DFT (PBE) run on NiPt intermetallic in P2, uniaxial strain ε = +0.8% along [001] finished: average volume per atom = 13.5 A^3/atom
DFT (PBE) run on barium aluminum niobate in Fm-3m (remark: doubtful) finished: hole effective mass (harmonic mean over directions) = 1.469 m_0
DFT (PBE) run on ordered Ga0.5Al0.5N in Pmn21, uniaxial strain ε = -1.2% along [100] finished: average volume per atom = 11.1 A^3/atom
revTPSS run on Rb3NbO8 (rubidium niobium oxide) in I-42m (remark: doubtful: it includes the strain energy of another functional's geometry) finished: E_form = -1.35 eV atom⁻¹
DFT (PBEsol) run on L10 CoPt in P4/mmm, spins alternating (001) planes finished: calculated electronic band gap = 0.00 eV [experimental value: CoPt (phase not stated): band gap 0 eV (metallic, no gap)]
PBE+U run on AgPtFeF6 (silver platinum iron fluoride) in P-31c finished: unit-cell parameter a = 5.678 angstrom, unit-cell parameter c = 9.139 angstrom
revPBE run on LuLaSi2O7 in C2 (remark: doubtful: it includes the strain energy of another functional's geometry) finished: E_form = -3.05 eV atom⁻¹
r2SCAN meta-GGA run on beta-quartz silicon dioxide, uniaxial strain ε = +1% along [11-20] finished: E_strained − E_unstrained = 0.553 meV per atom, uniaxial stress (tension positive) = 1.356 GPa
DFT (PBEsol) run on ZnGaAlSe4 in I-4 finished: static dielectric constant κ = 10.0
DFT (PBEsol) run on Si2CGe in Pm, uniaxial strain ε = +1.6% along [001] finished: D(E) averaged from about 0.2 eV below to about 0.2 eV above E_F = 0.110 states/eV per atom
vdW-DF-C09 run on rock salt tin monophosphide finished: average volume per atom = 21.6 A^3/atom
DFT (PBE) run on TiCrN2 in P-3m1 (remark: doubtful: it includes the strain energy of another functional's geometry) finished: E_form = -1.27 eV atom⁻¹
WC run on fluorite-type platinum dialuminide in Fm-3m finished: D(E) averaged from about 0.2 eV below to about 0.2 eV above E_F = 0.390 states/eV per atom, mean Fermi speed = 9.970 10⁵ m/s
DFT (PBEsol) run on AgH in P63mc (remark: without LO-TO splitting) finished: ω_max(Γ) = 1009 cm⁻¹
DFT (PBE) run on La2PtAu intermetallic in Amm2 finished: D(E) averaged from about 0.2 eV below to about 0.2 eV above E_F = 0.823 states/eV per atom
DFT (PBEsol) run on ordered In0.5Al0.5Sb in R3m finished: calculated electronic band gap = 0.41 eV
HSEsol run on Pb5SSe2Te2 in Imm2 finished: calculated min. direct gap = 0.627 eV
PW91 run on K3SbTe4 in R3c, uniaxial strain ε = -2.4% along [11-20] finished: hole effective mass (harmonic mean over directions) = 0.938 m_0
DFT (PBEsol) run on NaRbH2O2 in Pm finished: effective mass of electrons = 0.49 m_0
DFT (PBEsol) run on cubic boron phosphide finished: average volume per atom = 11.5 A^3/atom [experimental value: volume 11.77 Å³/atom (diffraction)]
DFT-LDA run on AgIn intermetallic in R-3m, (0001) plane strained biaxially by +2% finished: calculated electronic band gap = 0.00 eV
r2SCAN meta-GGA run on Pb4S2SeTe in R3m, -3% biaxial strain in the (0001) plane finished: calculated min. direct gap = 0.692 eV
rev-vdW-DF2 run on MoTaSe2Te2 in P-6m2 finished: unit-cell parameter a = 3.484 angstrom, unit-cell parameter c = 13.45 angstrom, D_calc = 8.101 g/cc, mean nearest-neighbour distance = 2.669 angstrom, minimum distance from Mo to its nearest neighbors = 2.724 angstrom, d_max from Mo to its first coordination shell = 2.724 angstrom
MACE-MPA-0 (machine-learned potential) run on Sr2HfTiO6 (strontium hafnium titanium oxide) in Pmm2 finished: E_form = -3.40 eV atom⁻¹
SCAN run on Ba2HfReO6 (barium hafnium rhenium oxide) in P4/mmm, [110]–[001] shear strain: +3.38% finished: D(E) averaged from about 0.2 eV below to about 0.2 eV above E_F = 0.245 states/eV per atom, E_strained − E_unstrained = 4.490 meV per atom, σ_shear = 3.105 GPa
LDA (VWN) run on Mn2Co2PdNi3 intermetallic in Pmm2 finished: magnetic moment = 1.08 Bohr magnetons per atom
AM05 run on potassium metal in Im-3m, external pressure of 2 GPa finished: average volume per atom = 52.1 A^3/atom [experimental value: K (Im-3m) at ambient pressure: volume 75.62 Å³/atom (diffraction)]
PBE+U run on FeNaSe2O8 in C2/m finished: E_form = -1.43 eV atom⁻¹
DFT (PBE) run on thortveitite-type indium germanate finished: calculated electronic band gap = 1.98 eV [experimental value: band gap 4.43 eV]
DFT (PBE) run on NaGa4 intermetallic in I4/mmm, (001) plane strained biaxially by -3.6% finished: lowest Γ-point phonon frequency excluding acoustic modes (imaginary reported as negative) = 63.71 cm⁻¹
DFT-LDA run on Li2TaNbO6 (lithium tantalum niobium oxide) in R3 (remark: doubtful) finished: effective mass of electrons = 1.24 m_0
DFT (PBEsol) run on MoTiSe2Te2 in P-6m2 finished: D(E) averaged from about 0.2 eV below to about 0.2 eV above E_F = 0.516 states/eV per atom